| Compound | Space group | Case | Method | Computed band-gap energy [eV] | experiment |
|---|---|---|---|---|---|
| Cs5P5Se12 | P-4 | on the r2SCAN+rVV10 structure | PBEsol-1/2 | 2.09 | optical gap 2.17 eV (approximate absorption edge) |
| rhombohedral chromium tribromide | - | - | HSEsol | 3.10 | optical gap 1.68 eV (4.2 K, optical absorption) |